crystal  space group  functional  cell volume per atom [Å3/atom]  experiment
ZnAu₅Pm  I-4m2  r²SCAN  19.1  -
CoLiSeS  I2₁2₁2₁  r²SCAN  20.2  -
SrTlI₃  Pnma  r2SCAN+rVV10  42.5  -
NbLuRa₂O₆  P6₃mc  r²SCAN  16.4  -
Fe₄LiNa₃O₈  P4₃32  r2SCAN+U  10.2  -
VLiK₂O₄  C2  GGA-PBE  22.3  VLiK2O4 (C2/m): volume 15.24 Å³/atom (diffraction)
MgNa₂Se₂  Pbcn  r²SCAN  25.9  -
Mn₅KO₁₀  P-1  r2SCAN+U  11.8  -
lithium niobite (NbLiO₂)  -  r²SCAN  9.7  volume 9.66 Å³/atom (diffraction)
AuZnCsS₂  Cmme  r2SCAN+rVV10  25.6  -
AgSbS2  Fdd2  HSE06+D3  20.8  AgSbS2 (C2/c): volume 23.17 Å³/atom (diffraction)
TiMgLi₂O₄  Aem2  r²SCAN  8.8  -